DFT (PBEsol) predicts that ZnPb3S4 [C2/m] (remark: doubtful) has a mean electron effective mass of 0.22 m_e.
r2SCAN+rVV10 predicts that Pb2TeBrCl [C2/m] has a volume of 33.5 Å³/atom.
DFT (r2SCAN) predicts that FeSi (iron monosilicide) [Pm-3m] (ε_biax = +1% in the (110) plane) (remark: doubtful: the average over energy may be far from the value at the Fermi level itself, and can even change the other way) has a density of states within about 0.2 eV of the Fermi level of 0.281 states/eV per atom.
DFT (PBEsol) gives ordered Ca0.25Sr0.75S [P4/mmm] (ε_biax = -1.5% in the (100) plane) an energy relative to the unstrained cell of 4.140 meV/atom and a mean in-plane stress, positive in tension of -1.765 GPa.
DFT (PBEsol) gives Fr2AsP2 [Fmmm] a mean electron effective mass of 0.42 m_e.
AM05 predicts that La2Zn2AsSbO2 [P4mm] has an elastic constant C11 of 160.3 GPa, an elastic constant C12 of 32.86 GPa, an elastic constant C13 of 41.99 GPa, an elastic constant C33 of 84.84 GPa and an elastic constant C44 of -64.71 GPa.
DFT (r2SCAN) gives HfInTe2 [R-3m] (on the lattice of HfInSe2) a mean distance to the nearest neighbour of 2.820 Å and a mean distance from the Te site to its 3 nearest neighbours of 2.789 Å.
rVV10 predicts that ordered SbNTe0.5Se0.5 [P-1] has a mean electron effective mass of 0.84 m_e.
optB88-vdW gives Ag3Sn [I4/mmm] a density of states within about 0.2 eV of the Fermi level of 0.328 states/eV per atom and a mean Fermi velocity of 8.609 10⁵ m/s.
r2SCAN+SOC predicts that CoAu2In2 [P3m1] has a theoretical band gap of 0.00 eV.
Measurements on unstrained LuVO4 (I41/amd) find a band gap of 3.87 eV (luminescence excitation spectra). hybrid DFT (HSE06) predicts that scheelite lutetium orthovanadate (shear strain of +4.5% between the [100] and [001] directions) has a theoretical smallest direct gap of 4.169 eV.
DFT (LDA) predicts that SnHg3Se2Te2 [Fmm2] has an elastic Debye temperature of 164.1 K.
PBEsol+SOC gives NbMoAl6 [P4/mmm] a density of states within about 0.2 eV of the Fermi level of 0.505 states/eV per atom.
DFT (r2SCAN) predicts that ScGe2 (scandium digermanide) [Cmcm] (+2.4% [001] uniaxial strain) has a density of states within about 0.2 eV of the Fermi level of 0.372 states/eV per atom, an energy relative to the unstrained cell of 5.029 meV/atom and a uniaxial stress, positive in tension of 3.674 GPa.
DFT (PBEsol) predicts that SrBaPCl [P3m1] has a mean electron effective mass of 0.34 m_e.
DFT (r2SCAN) gives chalcopyrite zinc tin nitride [I-42d] (+2% [001] uniaxial strain) a lattice constant a of 4.714 Å, a lattice constant c of 9.776 Å, a density of 6.485 g/cm³, a mean distance to the nearest neighbour of 2.062 Å, a shortest distance from Zn to its first shell of neighbours of 2.058 Å and a longest distance from Zn to its first shell of neighbours of 2.058 Å.
DFT (PBEsol) predicts that Pb3Sn3Se2Te4 [C2/m] (ε_biax = +3% in the (010) plane) has a theoretical band gap of 0.00 eV.
In the lab, MgSiN2 (Pna21) shows a band gap of 5.6 eV (wurtzite-type superstructure, orthorhombic, powder, X-ray absorption and emission spectroscopy). WC predicts that orthorhombic MgSiN2 [Pna21] has a theoretical band gap of 4.18 eV.
PBE0 gives Ba4CaTe5 [I4/mmm] (+2.4% biaxial strain in the (110) plane, other dimensions held) (remark: without LO-TO splitting) a highest zone-center phonon frequency of 151 cm-1.
hybrid DFT (HSE06) gives MgCo6P4 [P-6m2] a density of states within about 0.4 eV of the Fermi level of 0.318 states/eV per atom.
hybrid DFT (HSE06) predicts that HgSc2SeTe3 [P1] has a theoretical smallest direct gap of 2.065 eV.
hybrid DFT (HSE06) gives Ba4Cu [Pm-3m] a formation energy of 0.00 eV/atom.
MACE-MPA-0 (machine-learned potential) predicts that KNaHOCl [Pm] has a shear modulus (Hill average) of 7.75 GPa, a Young's modulus (Hill average) of 20.65 GPa, a highest zone-centre vibration of the computed cell of 3663 cm⁻¹, an energy of mixing from K2HOCl and Na2HOCl in the P21/m structure of 1.487 meV/atom, a Poisson's ratio (Hill average) of 0.332 and a longitudinal speed of sound in a polycrystal of 3.938 km/s.
PET-OMat-S (machine-learned potential) gives MnSnF6 [Fm-3m] (remark: not the ground state; without LO-TO splitting) a highest zone-center phonon frequency of 581 cm-1.
DFT (PBEsol) gives SrNi2Al3 [P6/mmm] a volume of 16.9 Å³/atom.
DFT (LDA) predicts that ordered TiS1.25Te0.75 [P3m1] has a density of states within about 0.4 eV of the Fermi level of 0.564 states/eV per atom.
DFT (r2SCAN) gives Ti2PtPdGa2 [P-6m2] (at 16 GPa) a lowest optical phonon at the zone centre (negative if imaginary) of 75.97 cm⁻¹.
hybrid DFT (HSE06) gives Ag2TiSTe2 [Cmc21] (remark: doubtful: a reported test of magnetic order or of stability may not show what is said of it) a volume of 24.2 Å³/atom.
DFT (LDA) predicts that TiCuAl2 [P4/mmm] (remark: without LO-TO splitting) has a highest zone-center phonon frequency of 399 cm-1.
r2SCAN+D3(BJ) predicts that SrCdCu4O6 [Pmm2] (ε_biax = +3.6% in the (001) plane) has a density of states within about 0.4 eV of the Fermi level of 0.306 states/eV per atom, an energy relative to the unstrained cell of 24.66 meV/atom and a mean in-plane stress, positive in tension of 9.169 GPa.
DFT (PBEsol) gives NaAlSi [P-6m2] a formation energy of 0.05 eV/atom.
hybrid DFT (HSE06) predicts that YAu2Si2 [I4/mmm] (shear strain of +2.25% between the [110] and [001] directions) has a theoretical band gap of 0.00 eV.